Compound  Space group  System  Method  Remark  Result  expt.
CuV2O6  C2/c  -  r2SCAN+U  -  ΔE_f -1.99 eV/atom  -
BaLa2Co2ThO8  P4/mmm  -  HSE  -  magnetic moment per atom 0.00 μ_B/atom  -
Ti2V2O9  C2/m  -  r²SCAN  -  density ρ 3.50 g/cm³; E_compound − E_competing phases 57 meV atom⁻¹; E_coh 6.23 eV/atom  -
CuMg28MnO32  P4/mmm  -  r2SCAN+U  -  ΔE_f -2.86 eV/atom  -
MgHfSi2O7  Imma  -  r²SCAN  -  compression modulus 264 GPa  -
monoclinic CuO  C2/c  (10-1) slab  r2SCAN+U+rVV10  -  valence band maximum below the vacuum level 5.76 eV  CuO (C2/c): ionisation energy 5.34 eV (photoemission threshold)
ordered Hg0.2Cd0.8Te  R3m  -  G0W0 with spin-orbit coupling  -  computed band gap E_g 0.86 eV  Hg0.2Cd0.8Te (alloy, F-43m): band gap 1.05 eV (300 K, optical transmission)
Bi16Se3  R-3m  (0001) slab  optB88-vdW  -  γ_surf 0.24 J/m2  -
Ga2AlGe3As3O18  P321  (10-10) surface  r2SCAN+rVV10  -  electron affinity χ from a semilocal functional 6.89 eV; ionization potential (semilocal DFT) 8.40 eV  -
MgHgGe2P4  I-4  -  r2SCAN+rVV10  -  magnetic moment per atom 0.00 μ_B/atom  -
Sr4Ru7Sb8  Pmma  -  r²SCAN  -  cell volume per atom 23.6 Å³/atom  -
Si  P-31m  -  r²SCAN  -  ΔE_f 0.09 eV/atom  -
Li3Y4AgSe2S6  R-3m  -  r²SCAN  -  magnetic moment per atom 0.00 μ_B/atom  -
Cs3Ag2H4Br4F5  P-42m  -  HSE  -  computed band gap E_g 3.93 eV  -
V4Au2C2N  P-3m1  -  r²SCAN  -  density ρ 10.32 g/cm³; E_compound − E_competing phases 33 meV atom⁻¹; E_coh 5.69 eV/atom; Fermi-level density of states 0.40 per eV per atom  -
Li2O  P42/mnm  (101) slab  r²SCAN  -  γ_surf 0.92 J/m2  -
SrCa2Be2ZnSi3  Cmcm  (312) slab  DFT-LDA  -  γ_surf 1.16 J/m2  -
MgNiPt5Au3  Pmm2  -  r²SCAN  the magnetic order is undecided  magnetic moment per atom 0.00 μ_B/atom  -
Mg6IrV11O36  Cm  -  r²SCAN  -  compression modulus 78 GPa  -
Ir2Si2O7  C2/m  (20-1) slab  r²SCAN  -  valence band maximum below the vacuum level 5.91 eV  -
La7Gd9Si8O40  P1  site: La1  r2SCAN+U, at the excited state's structure  -  depth of the Ce³⁺ 5d level below the conduction band minimum 0.75 eV  -
Cs3AuI2  Amm2  -  r2SCAN+rVV10  -  density ρ 5.10 g/cm³; E_compound − E_competing phases 46 meV atom⁻¹; E_coh 2.76 eV/atom  -
Ba5(AsO4)3F  P63/m  -  r²SCAN  -  ΔE_f -2.64 eV/atom  -
Hf6Pd16Ga7  Fm-3m  (110) slab  r²SCAN  -  γ_surf 1.54 J/m2  -